Compound	Space group	System	expt.	Method	Remark	Result
monoclinic HfMo₂N₃	C2/m	-	-	PET-OMat-S (machine-learned potential)	-	compression modulus 294 GPa
hexagonal tin	P6₃/mmc	-	-	DFT (LDA)	-	softest optical mode frequency at q = 0 (negative if unstable) 27.63 1/cm
anatase titanium dioxide	-	uniaxially strained by -1.5% along [001]	unstrained TiO2 (anatase, I41/amd): smallest direct gap = 3.5 eV	DFT (r2SCAN)	-	calculated lowest direct band-gap energy E_dir 2.856 eV
hexagonal tantalum digermanide	P6₂22	under biaxial strain of +1.5% in the (0001) plane	unstrained TaGe2 (C40, P6222): band gap = 0 eV (a metal, no gap)	MS2	-	calculated bandgap 0.00 eV
VO	I4/mmm	-	VO (Fm-3m): volume = 8.57 Å³/atom (diffraction)	DFT (LDA)	-	atomic volume 8.8 Å³/atom
hcp tantalum	-	-	-	EAM (force field)	doubtful: it relaxed to a cell whose proportions differ from the given one's by over 8%; without LO-TO splitting	highest optical phonon frequency at Γ 127 1/cm
monoclinic Bi₂In₄SeTe₈	Cm	-	-	PET-OMat-S+D3(BJ) (machine-learned potential)	-	compression modulus 36 GPa
orthorhombic Al₂Se₂ClBr	Pmm2	under biaxial strain of -2.4% in the (001) plane	-	PBE+D3(BJ)	-	static ε_r 11.2
rhombohedral In₂AlGaO₆	R3	under biaxial strain of -2% in the (0001) plane	-	DFT-PBEsol	-	atomic volume 10.4 Å³/atom
trigonal GeSi₅C₅Sn	P3m1	-	-	DFT-PBEsol	-	mean density of states in a window of roughly ±0.4 eV centred on E_F 0.145 states/eV per atom
monoclinic ordered NiGe₀.₁₂₅Si₀.₈₇₅	Pm	-	-	DFT (LDA)	-	mean density of states in a window of roughly ±0.4 eV centred on E_F 0.281 states/eV per atom
trigonal SnGeSi₄	P3m1	uniaxially strained by +0.75% along [11̄00]	-	GFN1-xTB (tight binding)	-	E_strained − E_unstrained 0.339 meV atom⁻¹; uniaxial stress (tension positive) 0.633 GPa
FeB-type manganese monoboride	Pnma	under biaxial strain of +4.5% in the (001) plane	-	DFT-PBEsol	-	longest Mn bond length in the first coordination shell 2.236 Å; lattice strain perpendicular to the (001) planes -2.400 %
zirconium diselenide	-	2D slab	-	GFN1-xTB (tight binding)	-	softest optical mode frequency at q = 0 (negative if unstable) 113.9 1/cm
monoclinic MgZnHfSe₄	C2/m	-	-	DFT (LDA)	-	calculated bandgap 0.90 eV
AgIn	C2/m	-1.5% biaxial strain in the (001) plane	-	DFT (r2SCAN)	-	mean density of states in a window of roughly ±0.2 eV centred on E_F 0.285 states/eV per atom; Fermi velocity averaged over the Fermi surface 12.66 10⁵ m/s; mean biaxial stress (tension positive) -1.538 GPa
trigonal CaCu₂Bi₂	P3̄m1	-	-	DFT-PBEsol	-	ΔH_f -0.14 eV per atom
monoclinic Mn₄ZnO₈	C2/m	under biaxial strain of +2.4% in the (001) plane	-	DFT-PBE	-	mean density of states in a window of roughly ±0.4 eV centred on E_F 0.317 states/eV per atom; spin polarization near E_F 46.33 %; maximum spin magnetic moment on a single atom 3.503 μB; mean biaxial stress (tension positive) 6.399 GPa
orthorhombic V₃GeTe₅Se	Fmm2	shear strain of +1.5% between the [010] and [001] directions	-	DFT-PBE	-	hole effective mass (harmonic mean over directions) 2.308 mₑ; E_strained − E_unstrained 1.097 meV atom⁻¹; shearing stress 1.121 GPa
hexagonal CrVAs₂Cl₂	P6̄m2	uniaxially strained by +1% along [112̄0]	-	DFT (LDA)	-	spin polarization near E_F 29.57 %
hexagonal Ti₃GeS₄O	P6̄m2	same cell size and shape as V₃GeS₄O	-	LAK	-	mean density of states in a window of roughly ±0.2 eV centred on E_F 0.545 states/eV per atom
HfSi2N4	Cc	-1.2% uniaxial strain along [100]	-	PET-OMAD-S (machine-learned potential)	-	atomic volume 10.5 Å³/atom
Sb	Pm-3m	started as Pm-3m	-	vdW-DF	-	mean density of states in a window of roughly ±0.4 eV centred on E_F 0.559 states/eV per atom; relative total energy (R3̄m phase taken as zero) 0.00 meV atom⁻¹
Al2SbCl	R-3m	-	-	PET-OMat-S (machine-learned potential)	-	c11 50.83 GPa; c12 42.12 GPa; c13 20.13 GPa; c33 43.13 GPa; c44 -6.47 GPa